{"formula": "CdHg2ZnTe4", "sg": "P-4m2", "xc": "HSE06 hybrid DFT", "lattice constant a [Å]": 4.562, "lattice constant c [Å]": 12.94, "density [g/cm³]": 6.716, "mean distance to the nearest neighbour [Å]": 2.780}
{"formula": "orthorhombic Ga2O3", "sg": "Pnma", "xc": "DFT (PBEsol)", "volume [Å³ per atom]": 11.8, "experimental value": "Ga2O3 (C2/m): volume = 10.44 Å³/atom (273 K, diffraction)"}
{"formula": "orthorhombic PuCo2Si2", "sg": "Fmmm", "case": "+2.25% uniaxial strain along [100], other dimensions held", "xc": "r2SCAN meta-GGA", "density of states within about 0.4 eV of the Fermi level [states/eV per atom]": 0.775, "spin polarisation near the Fermi level [%]": -3.34, "largest spin moment on one atom [μB]": 4.927}
{"formula": "trigonal ordered In0.5Sc0.5N", "sg": "P-3m1", "case": "on the lattice of GaScN2", "xc": "HLE16", "calculated smallest direct gap [eV]": 2.543}
{"formula": "rhombohedral Sc6WO12", "sg": "R-3", "case": "-2.4% biaxial strain in the (0001) plane", "xc": "DFT (PBEsol)", "hole mass (harmonic mean over directions) [m_e]": 1.195, "mean in-plane stress, positive in tension [GPa]": -8.559}
{"formula": "MnP-type MoAs", "sg": "Pnma", "case": "-0.75% uniaxial strain along [010]", "xc": "HSE06 hybrid DFT", "volume [Å³ per atom]": 15.8}
{"formula": "rhombohedral CdSc2SiO6", "sg": "R3", "case": "on the lattice of CdIn2SiO6", "xc": "TPSS", "calculated band gap [eV]": 3.47}
{"formula": "trigonal S", "sg": "P3221", "case": "at 0.5 GPa", "xc": "GLLB-SC", "electron effective mass [electron masses]": 0.90}
{"formula": "monoclinic Co5Pt2", "sg": "C2/m", "xc": "DFT (PBEsol)", "magnetic moment [μB per atom]": 1.33}
{"formula": "Nb5MoC3N3", "sg": "P3m1", "xc": "r2SCAN meta-GGA", "density [g/cm³]": 8.024, "mean distance to the nearest neighbour [Å]": 2.211, "lattice constant a [Å]": 2.980, "lattice constant c [Å]": 17.18, "mean distance from the Mo site to its 6 nearest neighbours [Å]": 2.194}
{"formula": "InGa5N5As", "sg": "P3m1", "xc": "GAM", "density of states within about 0.4 eV of the Fermi level [states/eV per atom]": 0.103}
{"formula": "tetragonal ordered HgS0.8Te0.2", "sg": "I-4", "xc": "r2SCAN meta-GGA", "density [g/cm³]": 7.518, "mean distance to the nearest neighbour [Å]": 2.586, "lattice constant a [Å]": 9.565, "lattice constant c [Å]": 6.077, "mean distance from the Hg site to its 4 nearest neighbours [Å]": 2.629}
{"formula": "tetragonal MnIrPt6", "sg": "I4/mmm", "case": "+2.4% biaxial strain in the (001) plane", "xc": "MS0", "calculated band gap [eV]": 0.00}
{"formula": "moganite (SiO2)", "case": "+1.5% uniaxial strain along [100]", "xc": "SevenNet-0 (machine-learned potential)", "volume [Å³ per atom]": 14.0, "experimental value": "unstrained SiO2 (C2/c): volume = 12.67 Å³/atom (298 K, diffraction)"}
{"formula": "triclinic C3H5NS2", "sg": "P-1", "case": "at 4.5 GPa", "xc": "r2SCAN+D3(BJ)", "electron effective mass [electron masses]": 2.02}
{"formula": "orthorhombic Ni3GeSe4", "sg": "Pmm2", "xc": "HSE06 hybrid DFT", "remark": "doubtful: it includes the strain energy of another functional's geometry", "energy relative to the I-42m order [meV/atom]": 33.04}
{"formula": "C11H15AgCl2N2O2", "sg": "P1", "xc": "GW (G0W0@r2SCAN)", "calculated smallest direct gap [eV]": 2.781}
{"formula": "monoclinic C2H4Sb4", "sg": "Cc", "case": "at 4.5 GPa", "xc": "rVV10", "remark": "without LO-TO splitting", "highest zone-center phonon [cm⁻¹]": 2937}
{"formula": "orthorhombic PbO", "case": "+1.2% biaxial strain in the (100) plane", "xc": "revTPSS", "electron effective mass [electron masses]": 0.33}
{"formula": "monoclinic Li5PO5", "sg": "C2/m", "xc": "MACE-MPA-0 (machine-learned potential)", "remark": "without LO-TO splitting", "highest zone-center phonon [cm⁻¹]": 719}
{"formula": "rhombohedral BaNi3", "sg": "R-3m", "case": "+3% biaxial strain in the (0001) plane", "xc": "DFT (PBEsol)", "density of states within about 0.2 eV of the Fermi level [states/eV per atom]": 1.068, "mean Fermi velocity [10⁵ m/s]": 2.435, "energy relative to the unstrained cell [meV/atom]": 25.21, "mean in-plane stress, positive in tension [GPa]": 6.831}
{"formula": "cubic Mn6NiAl", "sg": "Pm-3", "xc": "r2SCAN meta-GGA", "formation energy [eV per atom]": 0.07}
{"formula": "Sr2La2ZnW2O12", "sg": "R-3", "xc": "r2SCAN meta-GGA", "formation energy [eV per atom]": -3.01}
{"formula": "fergusonite YNbO4", "case": "-2.25% biaxial strain in the (010) plane", "xc": "DFT (PBEsol)", "energy relative to the unstrained cell [meV/atom]": 14.18, "mean in-plane stress, positive in tension [GPa]": -8.414}
{"formula": "tetragonal Li4MnPd5", "sg": "P4/mmm", "xc": "r2SCAN meta-GGA", "remark": "not the ground state; doubtful: two programs disagree under PBEsol", "density of states within about 0.2 eV of the Fermi level [states/eV per atom]": 0.248, "largest spin moment on one atom [μB]": 4.218}
{"formula": "orthorhombic LaRu2Ga", "sg": "Cmcm", "case": "on the lattice of LaRu2Si", "xc": "vdW-DF-cx", "calculated band gap [eV]": 0.00}
{"formula": "tetragonal CdZnHfSe4", "sg": "I-4", "xc": "PET-OMat-S (machine-learned potential)", "volume [Å³ per atom]": 29.1}
{"formula": "ZrNiAgSi2", "sg": "I-4m2", "xc": "SevenNet-0 (machine-learned potential)", "remark": "without LO-TO splitting", "highest zone-center phonon [cm⁻¹]": 531}
{"formula": "hexagonal Xe", "sg": "P63/mmc", "case": "at 2 GPa", "xc": "PBEsol+D3(BJ)", "hole mass (harmonic mean over directions) [m_e]": 0.884}
{"formula": "orthorhombic C2Cl4N3P", "sg": "Cmcm", "case": "-1% uniaxial strain along [001]", "xc": "rVV10", "volume [Å³ per atom]": 18.8}
{"formula": "AgMn2GaTe4", "sg": "I-42m", "xc": "HSE06 hybrid DFT", "remark": "not the ground state", "magnetic moment [μB per atom]": 1.25}
{"formula": "orthorhombic SrGa2O4", "sg": "Pnma", "xc": "r2SCAN meta-GGA", "density [g/cm³]": 6.242, "mean distance to the nearest neighbour [Å]": 2.071, "lattice constant a [Å]": 9.410, "lattice constant b [Å]": 3.036, "lattice constant c [Å]": 10.84, "mean distance from the Sr site to its 8 nearest neighbours [Å]": 2.539}